Calculated properties

Within rev-vdW-DF2, CdCl2 (R-3m) is found to have a mean atomic volume of 25.4 Å3/atom. Experiment gives CdCl2 (R-3m) a volume of 24.94 Å³/atom (diffraction).

Within DFT (PBE), monoclinic MgZnTe2 (Cm) is found to have a mean atomic volume of 32.3 Å3/atom.